Computed values

Compound, Symmetry, System, Theory, Remark, Elastic Debye temperature [K], measured
ordered Nb0.5Ta0.5B, No. 123, -, PBE, -, 574.9, -
L12 FePt3, -, -, PW91, not the ground state, 281.6, -
ordered Sc0.75In0.25N, No. 12, -, PBEsol, -, 722.5, -
Hg3S2Te, I-4m2, on the lattice of Cd3S2Te, WC, -, 130.0, -
InAl2N3, No. 71, -, PBE, -, 727.9, -
gamma-TiAl, P4/mmm, -, PBE, -, 557.7, -
In3PAsSb, No. 8, -, MACE-MPA-0 (machine-learned potential), -, 209.7, -
HfTaSi2, P4/mmm, -, PBEsol, -, 316.0, -
manganese selenide (MnSe), No. 36, -, r2SCAN, -, 206.4, "MnSe (cubic, Fm-3m): Debye temperature 360 K"
GaAl2N3, No. 139, -, PBEsol, -, 972.3, -
B1 magnesium telluride, -, -, BLYP+D3(BJ), -, 321.7, -
ordered HfS1.75Se0.25, No. 160, -, PBE, -, 252.3, -
Ga3As2Sb, No. 119, -, r2SCAN, -, 312.0, -
Mo2WHfN4, No. 10, -, PBE, -, 613.0, -
calcium zirconate (CaZrO3), No. 148, -, rigid-ion Morse (force field), -, 522.5, -
AlGa3InSb5, No. 160, -, PET-OMAD-S+D3(BJ) (machine-learned potential), -, 227.4, -
cupric oxide (CuO), No. 131, -, RPBE, -, 288.4, "CuO (C2/c): Debye temperature 390 K (calorimetric, low-temperature heat capacity)"
Y2GaN3, No. 156, -, PBEsol, -, 346.1, -
Cd3MgSe3Te, P3m1, -, PBEsol, -, 177.9, -
AlGaIn2As4, No. 111, -, AM05, -, 288.9, -
AuNaO, No. 67, -, r2SCAN, -, 122.8, -
ordered Ga0.5Al0.5Sb, No. 156, -, r2SCAN+D4, -, 279.2, -
Sc4AlN5, C2/m, -, PBE, -, 878.5, -
ordered Cd0.5Zn0.5F2, No. 65, -, PBEsol, -, 319.0, -
B2 rhodium aluminide, No. 221, -, MS2, -, 506.3, -
HgMg3S2Se2, Pmm2, -, PBEsol, -, 224.5, -
marcasite-type RuP2, Pnnm, -, LDA, -, 657.9, -
platinum silicide (PtSi), No. 221, -, PET-OMAD-S (machine-learned potential), -, 154.5, -
rubidium fluoride (RbF), No. 194, -, MACE-MPA-0 (machine-learned potential), -, 142.2, "RbF (rocksalt, Fm-3m): Debye temperature 221 K (calorimetric, low-temperature limit)"
Sc2MgGeO6, No. 14, -, PBEsol, -, 682.8, -
α-cristobalite SiO2, P41212, -, non-SCC DFTB (tight binding), -, 559.0, "Debye temperature 475 K (α-cristobalite, calorimetric, low-temperature limit, approximate)"
Co3Rh, No. 221, -, PET-OMat-S (machine-learned potential), -, 428.9, -